Calculated properties

| formula | symmetry | system | method | remark | result | experiment |
|---|---|---|---|---|---|---|
| As5 B3 In4 N2 | R3m, #160 | - | DFT (r2SCAN) | - | density of states within about 0.4 eV of the Fermi energy 0.256 states/eV per atom | - |
| Ba3Sn2O7 | Cmmm | - | DFT (PBEsol) | - | formation energy from the elements -2.35 eV atom⁻¹ | - |
| Hf1 Pt1 S6 Sn1 | P-31c, #163 | - | hybrid DFT (HSE06) | doubtful: it includes the strain energy of another functional's geometry | energy per atom referenced to the P312 atomic arrangement -1.615 meV atom⁻¹ | - |
| AgHg2AlS4 | I-42m | - | mTASK | - | average electron effective mass 0.21 mₑ | - |
| As1 Ga1 Ni5 | P4/mmm, #123 | - | DFT (LDA) | doubtful: it includes the strain energy of another functional's geometry | formation energy from the elements -0.32 eV atom⁻¹ | - |
| TbPtBi | F-43m | - | LDA (VWN) | - | density of states within about 0.2 eV of the Fermi energy 3.815 states/eV per atom; Fermi-surface average of vF 0.283 10⁵ m/s; spin polarization P close to the Fermi level -97.89 %; maximum site-projected spin moment 5.868 Bohr magnetons | - |
| Cu2SrSnSe4 | I-42m | at 2 GPa | hybrid DFT (HSE06) | - | volume per atom 24.0 A^3/atom | - |
| Ag1 Mn1 Rh1 Sn1 | F-43m, #216 | - | MACE-MPA-0 (machine-learned potential) | - | volume per atom 16.8 A^3/atom | - |
| B6 Ca1 O12 Pb2 | R-3, #148 | - | HSE06+BSE | - | median of the energy distribution of optical transitions 8.110 eV | - |
| Ti7Co | Pm-3 | - | N12-SX | - | density of states within about 0.2 eV of the Fermi energy 1.022 states/eV per atom | - |
| Al6 Ir1 Rh1 W4 | P-3m1, #164 | - | MVS | - | density of states within about 0.4 eV of the Fermi energy 0.360 states/eV per atom | - |
| manganese(II) hydride | I4/mmm, #139 | at p = 5 GPa | MS-B86bl | not the ground state | density of states within about 0.4 eV of the Fermi energy 0.397 states/eV per atom; maximum site-projected spin moment 2.779 Bohr magnetons | - |
| Ba3 C3 N3 Rh1 | P6_3/m, #176 | +1.6% [11-20] uniaxial strain | HSEsol | - | theoretical band-gap energy 0.97 eV | - |
| bismuthinite (Bi2S3) | Pnma | at 4 GPa | r2SCAN+D3(BJ) | - | cell length a 10.90 angstrom; b-axis lattice constant 3.920 angstrom; lattice parameter c 10.77 angstrom; D_calc 7.423 g/cc; average nearest-neighbour interatomic distance 2.667 angstrom; shortest S nearest-neighbour distance 2.630 angstrom | Bi2S3 (Pnma): a = 11.345, b = 3.994, c = 11.193 Å (diffraction, on the paper's own axes); Bi2S3 (bismuthinite, Pnma) at ambient pressure: density 6.88 g/cm³ (single crystal, X-ray density, X-ray diffraction) |
| Al4 As1 Bi6 In3 | R3m, #160 | +1.6% [0001] uniaxial strain | DFT (r2SCAN) | - | energy difference ΔE with respect to the unstrained lattice 1.956 meV atom⁻¹; axial stress under uniaxial loading (tensile positive) 1.182 GPa | - |
| Hg2Zn5S5Se2 | R3m | - | Stillinger-Weber (force field) | - | lowest optical-branch frequency at the BZ center (negative for an imaginary mode) 28.78 cm-1 | - |